Calculated properties

According to optB86b-vdW+SOC, Ni3Fe (P63/mmc) has a density of states within about 0.2 eV of the Fermi level of 0.846 states/eV per atom, a largest spin moment on one atom of 2.780 μB and a largest orbital moment on one atom, in size of 0.055 μB. Experimentally, Ni3Fe (Pm-3m) has an ordered moment of 2.75 μB (for Fe, neutron diffraction). According to r2SCAN, the (10-10) surface of Nb2ZnAl3 (P63/mmc) (8.9 Å film) has a density of states within about 0.2 eV of the Fermi level of 0.504 states/eV per atom. According to PBEsol, the CuGaSn (10-11) surface (R-3m, no. 166) (11.0 Å thin film) has a density of states within about 0.2 eV of the Fermi level of 0.327 states/eV per atom. At the r2SCAN level, Au2SiTe4 (I-42m, no. 121) shows a density of states within about 0.2 eV of the Fermi level of 0.626 states/eV per atom. According to PBEsol, rubidium copper trichloride (I4/mcm, no. 140) has a density of states within about 0.2 eV of the Fermi level of 0.192 states/eV per atom. According to optB88-vdW, the Nb5V (010) surface (C2/m, no. 12) (6.8 Å thin film) (remark: doubtful) has a density of states within about 0.2 eV of the Fermi level of 1.336 states/eV per atom. According to HSE06, the Ca2Pt2Cd (010) surface (Immm, no. 71) (8.7 Å thin film) has a density of states within about 0.2 eV of the Fermi level of 0.263 states/eV per atom. According to MS1, the (100) surface of CaNiAgGe (P4/nmm) (9.8 Å film) has a density of states within about 0.2 eV of the Fermi level of 0.536 states/eV per atom. At the optB86b-vdW level, a (0001)-cut slab of V2Ru (thickness ≈ 13 Å, indexed as {111} in the underlying cubic cell, Ta substituted for the outermost V) shows a density of states within about 0.2 eV of the Fermi level of 0.808 states/eV per atom. At the r2SCAN level, Y3Ru2Ni (P4/mmm, no. 123) shows a density of states within about 0.2 eV of the Fermi level of 0.371 states/eV per atom. According to HISS, the Sr2PtZn (100) surface (P2_1/m, no. 11) (5.8 Å thin film) has a density of states within about 0.2 eV of the Fermi level of 0.497 states/eV per atom. According to PBEsol, a (100)-cut slab of Fe5Rh (roughly 13 Å in thickness, outermost Fe sites occupied by Cu) has a density of states within about 0.2 eV of the Fermi level of 0.910 states/eV per atom, a spin polarisation near the Fermi level of -4.76 % and a largest spin moment on one atom of 2.656 μB. At the PBEsol level, the TiMn2Ga3 (100) surface (Cmmm, no. 65) (7.6 Å thin film) (remark: doubtful) shows a density of states within about 0.2 eV of the Fermi level of 0.695 states/eV per atom, a spin polarisation near the Fermi level of -9.51 % and a largest spin moment on one atom of 3.005 μB. According to PBEsol, the LaGaAl3 (100) surface (I4mm, no. 107) (6.4 Å thin film) has a density of states within about 0.2 eV of the Fermi level of 0.377 states/eV per atom. According to LDA, the ScPtGa (010) surface (Pnma, no. 62) (8.7 Å thin film) has a density of states within about 0.2 eV of the Fermi level of 0.549 states/eV per atom. At the r2SCAN level, the (10-10) surface of rhombohedral BaBiO3 (R-3) (5.3 Å film) shows a density of states within about 0.2 eV of the Fermi level of 0.432 states/eV per atom. At the optB86b-vdW level, HgTl (Pm-3m, no. 221) shows a density of states within about 0.2 eV of the Fermi level of 0.523 states/eV per atom and a mean Fermi velocity of 10.98 10⁵ m/s. At the HSE06 level, a (001)-cut slab of Ta5Mo2 (~14 Å slab cut parallel to the {310} planes of the cubic parent structure) shows a density of states within about 0.2 eV of the Fermi level of 0.637 states/eV per atom. At the LDA level, HfPd4Zn5 (P4/mmm, no. 123) shows a density of states within about 0.2 eV of the Fermi level of 0.406 states/eV per atom. According to r2SCAN+rVV10, the TaPt3Ni (110) surface (C2/c, no. 15) (8.5 Å thin film) has a density of states within about 0.2 eV of the Fermi level of 0.873 states/eV per atom. At the r2SCAN level, RbAgGaF6 (C2) shows a density of states within about 0.2 eV of the Fermi level of 0.612 states/eV per atom. According to PBEsol, PtNiSb4 (P2/m, no. 10) has a density of states within about 0.2 eV of the Fermi level of 0.360 states/eV per atom, a shear modulus (Hill average) of 46.91 GPa, a Young's modulus (Hill average) of 122.7 GPa, a Poisson's ratio (Hill average) of 0.308, a longitudinal speed of sound in a polycrystal of 4.267 km/s and a transverse speed of sound in a polycrystal of 2.247 km/s. At the r2SCAN+SOC level, the Zr6MoAg (100) surface (C2/m, no. 12) (9.3 Å thin film) shows a density of states within about 0.2 eV of the Fermi level of 0.965 states/eV per atom. At the r2SCAN level, the HfTiTaPd (110) surface (P4mm, no. 99) (6.8 Å thin film) shows a density of states within about 0.2 eV of the Fermi level of 1.128 states/eV per atom.